Cl4GaHg in P-1, uniaxial [100] strain of -2.4%; r²SCAN+D3(BJ); strain energy Es 1.139 meV atom⁻¹; uniaxial normal stress (compression negative) -0.466 GPa
BrCN in Pmmn, (010) in-plane biaxial strain of +1.6%; HSE06+D3; theoretical bandgap energy 6.5 eV
Fe3Ge4TiY2 in C222; MACE-MPA-0 (machine-learned potential) (remark: without LO-TO splitting); top zone-centre optical mode 227 1/cm
C4H8N3O4P in P1; HSE06+D3; volume per atom 9 Å³/atom; vs measured: volume 9.61 Å³/atom (293 K, diffraction)
Cu2O5W in C2/m; optB88-vdW; net spin moment 0.0 μB/atom
orthorhombic NiSiTi, uniaxial [100] strain of -2%; DFT (PBEsol); DOS within ~0.4 eV of EF 0.540 states/eV per atom; strain energy Es 4.066 meV atom⁻¹; uniaxial normal stress (compression negative) -4.899 GPa
Au2CoGa2 in P3m1; DFT (PBEsol); DOS within ~0.2 eV of EF 0.688 states/eV per atom; spin polarisation of the electronic states near the Fermi level -33.51 %; G_VRH 26.36 GPa; isotropic Young's modulus in the Voigt–Reuss–Hill (VRH) scheme 74.17 GPa; c11 165.4 GPa; c12 113.4 GPa
Br2SSn2 in R-3m; evGW0@r²SCAN; theoretical smallest direct gap 1.421 eV
Co3Si4W in R3; GFN1-xTB (tight binding); lowest optical-branch frequency at the BZ center (negative for an imaginary mode) 87.65 1/cm
LaMnGe in Pmmn, spins up-down-up-down; HISS; net spin moment 0.0 μB/atom
Ba4O12Ru3Ti in R-3m; r²SCAN+SOC (remark: doubtful: the average over energy may be far from the value at the Fermi level itself, and can even change the other way); DOS within ~0.4 eV of EF 0.303 states/eV per atom
AsLaO3 in R3m; DFT (r2SCAN); c33 29.66 GPa; c44 12.85 GPa; Poisson's ratio (Voigt–Reuss–Hill average) 0.389; longitudinal sound speed in the polycrystalline material 3.890 km s⁻¹; polycrystalline shear wave velocity 1.656 km s⁻¹; elastic Debye temperature θD 204.8 K
BMn2 in I4/mcm, +3% uniaxial deformation along [100], cell otherwise fixed; PET-OMAD-S (machine-learned potential); strain energy Es 11.48 meV atom⁻¹; uniaxial normal stress (compression negative) 13.99 GPa
Fe3CoPd2 in C2/m; EAM (force field); G_VRH 50.43 GPa; isotropic Young's modulus in the Voigt–Reuss–Hill (VRH) scheme 137.3 GPa; Poisson's ratio (Voigt–Reuss–Hill average) 0.361; longitudinal sound speed in the polycrystalline material 4.941 km s⁻¹; polycrystalline shear wave velocity 2.304 km s⁻¹; elastic Debye temperature θD 330.2 K
β-Br3CsPb, uniaxial [001] strain of -1%; DFT (PBEsol); volume per atom 39 Å³/atom; vs measured: unstrained Br3CsPb (Pnma): volume 39.83 Å³/atom (diffraction)
Ba3InO in Pm-3m; WC; DOS within ~0.2 eV of EF 0.908 states/eV per atom; G_VRH 18.07 GPa; isotropic Young's modulus in the Voigt–Reuss–Hill (VRH) scheme 46.92 GPa; c11 60.40 GPa; c12 27.86 GPa; c44 19.39 GPa